Calculated properties

ZrSiC2 (R3m, No. 160), under uniaxial strain of +2.25% in the [0001] direction; r2SCAN meta-GGA; mean atomic volume 13.5 Å^3/atom
InSbO2Se2 (Cmmm); MACE-MPA-0 (machine-learned potential) (remark: doubtful: it relaxed to a cell whose proportions differ from the given one's by over 8%); mean atomic volume 21.2 Å^3/atom
CuIn (R-3m); PBE+D3(BJ); mean atomic volume 17.6 Å^3/atom
Ti2P4Se (P-6m2, No. 187); PET-OMAD-S (machine-learned potential); mean atomic volume 22.0 Å^3/atom
Al2CuAg (P4mm, No. 99), under uniaxial strain of +3% in the [100] direction; EAM (force field); mean atomic volume 15.7 Å^3/atom
TiMgH3 (Cmcm, No. 63); DFT (PBEsol); mean atomic volume 8.8 Å^3/atom
MoZrN2 (P-6m2, No. 187), under 2.5 GPa pressure; DFT (PBEsol); mean atomic volume 10.6 Å^3/atom
α-trigermanium tetranitride; SevenNet-l3i5 (machine-learned potential); mean atomic volume 12.8 Å^3/atom
AlIn2N3 (Cmc21, No. 36), under uniaxial strain of -1% in the [010] direction; PET-OMAD-S+D3(BJ) (machine-learned potential); mean atomic volume 13.3 Å^3/atom
ordered FeAs0.5Sb0.5 (Amm2, No. 38), (001) plane strained biaxially by +2%; PET-OMat-S (machine-learned potential); mean atomic volume 16.2 Å^3/atom
FeCu2SiTe4 (Fmm2, No. 42), (001) plane strained biaxially by -0.8%; SevenNet-0 (machine-learned potential); mean atomic volume 26.8 Å^3/atom
K2OsCl5Br (I4mm); SevenNet-l3i5 (machine-learned potential); mean atomic volume 28.7 Å^3/atom
TiSnPb2O6 (P4/mmm, No. 123), under 3 GPa pressure; PET-OMAD-S (machine-learned potential); mean atomic volume 12.6 Å^3/atom
KI (Fm-3m); SCAN; mean atomic volume 43.9 Å^3/atom; vs measured: volume = 43.78 Å³/atom (diffraction)
Heusler TiRu2Al (Fm-3m); PET-OMat-S (machine-learned potential); mean atomic volume 14.1 Å^3/atom
ReWS2Te2 (Pm, No. 6); PBE+D3(BJ); mean atomic volume 20.9 Å^3/atom
Sc2AlP3 (P-6m2), at 2.5 GPa; DFT (PBEsol); mean atomic volume 17.4 Å^3/atom
thenardite (anhydrous sodium sulfate) (Fddd, No. 70), (001) plane strained biaxially by +4.5%; PET-OMAD-S (machine-learned potential); mean atomic volume 13.7 Å^3/atom; vs measured: unstrained Na2SO4 (Fddd): volume = 12.67 Å³/atom (diffraction)
CdAs (P63mc, No. 186); PET-MAD-S 1.6 (machine-learned potential); mean atomic volume 27.0 Å^3/atom
NiIrW2 (Pmmm, No. 47); DFT (PBEsol); mean atomic volume 13.9 Å^3/atom
ordered In0.5Al0.5As0.5Sb0.25P0.25 (Pm, No. 6), (100) plane strained biaxially by +2%; DFT (PBE); mean atomic volume 27.7 Å^3/atom
Ta2ZrN3 (C2/m, No. 12), under 2.5 GPa pressure; DFT (PBE); mean atomic volume 11.1 Å^3/atom
Pb2GeTe3 (P3m1, No. 156); DFT (PBE); mean atomic volume 33.2 Å^3/atom
MoOSe (P4/nmm, No. 129); SevenNet-0 (machine-learned potential); mean atomic volume 18.7 Å^3/atom
ordered W0.25Mo0.75S1.5Se0.5 (P3m1, No. 156); GFN1-xTB (tight binding) (remark: doubtful: it relaxed to a cell whose proportions differ from the given one's by over 8%); mean atomic volume 18.0 Å^3/atom
NiPtSi2 (P4mm, No. 99); PET-OMat-S (machine-learned potential); mean atomic volume 13.3 Å^3/atom
MgZr2N3Cl (P4/mmm); DFT (PBEsol); mean atomic volume 13.5 Å^3/atom
ordered Ge1.5Si1.5N4 (Pm, No. 6), (001) plane strained biaxially by -1%; DFT (PBE); mean atomic volume 11.6 Å^3/atom
RbC8 (Fddd); DFT (PBE); mean atomic volume 13.7 Å^3/atom
wurtzite GaP (P63mc), -2.4% uniaxial strain along [0001]; r2SCAN meta-GGA; mean atomic volume 20.2 Å^3/atom; vs measured: unstrained GaP (F-43m): volume = 20.24 Å³/atom (diffraction)
SnInAg6 (P4/mmm, No. 123), (001) plane strained biaxially by +3%; DFT (PBE); mean atomic volume 19.5 Å^3/atom
wurtzite GeC (P63mc), at 4.5 GPa; GFN1-xTB (tight binding); mean atomic volume 12.1 Å^3/atom